Computed values

When a (110) slab of Ge1 O6 Tc2 (P4_2/mnm) is calculated with r²SCAN, the ionization energy is 6.3 eV.
When Al1 Co2 Mn1 (alloy, Pm-3m) is measured, the formation enthalpy is -110.4 kJ/mol, or -0.2861 eV/atom (298 K, high-temperature direct synthesis calorimetry). We ran r²SCAN on Al1 Co2 Mn1 (Fm-3m) and found that its formation energy is -0.4 eV per atom.
We ran rev-vdW-DF2 on Hf5 Te12 (C2/m) (nonmagnetic calculation) and found that its crystal density is 7.74 g cm⁻³ and its N(EF) is 0.27 per eV per atom.
We ran HSE06 on Cd2 F1 H1 O2 (C2/m) and found that its computed energy gap is 1.5 eV.
When Mo1 N2 Sc1 (P3m1) is calculated with r²SCAN, the mean atomic volume is 11 A^3/atom.
When Ag2 Bi3 Te6 (R-3m) (nonmagnetic calculation) is calculated with r²SCAN+rVV10, the crystal density is 7.96 g cm⁻³, the cohesive energy is 2.82 eV per atom and the N(EF) is 0.489 per eV per atom.
We ran r²SCAN on a (041) slab of Fe2 In1 Zr2 (Cmmm) and found that its work function Φ is 3.9 eV.
When Bi1 C1 (P2_1/c) is calculated with r²SCAN+rVV10, the crystal density is 8.38 g cm⁻³, the energy relative to the most stable decomposition products is 31 meV/atom, the cohesive energy is 5.10 eV per atom and the N(EF) is 0.08 per eV per atom.
When Rh4Cu (R-3m) is calculated with r²SCAN, the formation energy is 0.0 eV per atom.
When Cu8W3MoTc4O24 (R-3) is calculated with r²SCAN+U, the mean atomic volume is 11 A^3/atom.
We ran r²SCAN on Al1 Ba1 Sn3 (P-3) and found that its formation energy is -0.3 eV per atom.
We ran r²SCAN+rVV10 on Ag3 As5 Ru2 (Cm) and found that its formation energy is -0.2 eV per atom.
When Cu1 Ge1 Li1 Se4 Sr1 (I-4) is calculated with r²SCAN, the r2SCAN electronic dielectric constant is 6.83.
When Se1 Te1 Zn2 (I-42d) is calculated with r²SCAN+rVV10, the incompressibility is 59 GPa.
We ran r²SCAN on orthorhombic lithium superoxide and found that its crystal density is 2.40 g cm⁻³, its energy relative to the most stable decomposition products is 42 meV/atom and its cohesive energy is 3.39 eV per atom.
We ran r²SCAN on Hf3 O5 (P2_1) and found that its mean atomic volume is 12 A^3/atom.
When a (110) slab of beta-sodium tetrahydridoborate (P4_2/nmc) is calculated with r²SCAN, the ionization energy is 7.3 eV.
When Li3 Te2 (P-3m1) is calculated with r²SCAN, the formation energy is -1.1 eV per atom.
When Pa2GaAs (Cmcm) is calculated with r²SCAN (remark: the magnetic order is undecided), the largest atomic magnetic moment is 0.26 Bohr magnetons, the spontaneous magnetization is 0.00 T, the Fermi-level spin polarization magnitude is 0.00 % and the min(E_non-FM) − EFM is -1 meV per magnetic atom.
When Ca3Fe4Sn13 (Pm-3n) is calculated with LDA, the crystal density is 7.47 g cm⁻³, the energy relative to the most stable decomposition products is 42 meV/atom and the N(EF) is 0.59 per eV per atom.
When Fe6 Li1 P4 (P-6m2) is calculated with r²SCAN, the formation energy is -0.4 eV per atom.
When O5 Ru1 Ti2 (Pmn2_1) is calculated with r²SCAN+U, the mean atomic volume is 11 A^3/atom.
We ran r²SCAN on C1 Nb8 (P2_1/m) and found that its formation energy is -0.2 eV per atom.
When H1 Mn2 Ni2 (Cmce) is calculated with r²SCAN, the incompressibility is 137 GPa.
We ran r²SCAN+rVV10 on Fe1 S4 Y2 (Fd-3m) and found that its largest atomic magnetic moment is 3.39 Bohr magnetons and its spontaneous magnetization is 0.00 T.
We ran r²SCAN on Ba1 Cu2 W1 (R-3m) and found that its mean atomic volume is 23 A^3/atom.
When Cr1 Mo3 Pt1 Rh11 (Pmm2) is calculated with r²SCAN, the largest atomic magnetic moment is 2.86 Bohr magnetons, the spontaneous magnetization is 0.00 T, the Fermi-level spin polarization magnitude is 0.00 % and the min(E_non-FM) − EFM is -16 meV per magnetic atom.
We ran r²SCAN on C2 Ga2 Mg1 (P-3m1) and found that its crystal density is 5.25 g cm⁻³, its energy relative to the most stable decomposition products is 375 meV/atom and its cohesive energy is 4.24 eV per atom.
When Nb1 Ru1 Te6 W1 (Cm) is calculated with r²SCAN+rVV10, the crystal density is 7.92 g cm⁻³, the energy relative to the most stable decomposition products is 134 meV/atom and the cohesive energy is 4.32 eV per atom.
We ran r²SCAN on B1 Ir6 Zr2 (Fm-3m) and found that its crystal density is 17.01 g cm⁻³, its energy relative to the most stable decomposition products is -130 meV/atom, its cohesive energy is 7.57 eV per atom and its N(EF) is 0.36 per eV per atom.
We ran PBEsol on TaN (tantalum(III) nitride) (P-6m2) and found that its magnetic moment per atom is 0.0 Bohr magnetons per atom.
When Co1 Ni2 O3 (P6_3/mmc) is calculated with r²SCAN+U, the formation energy is -1.2 eV per atom.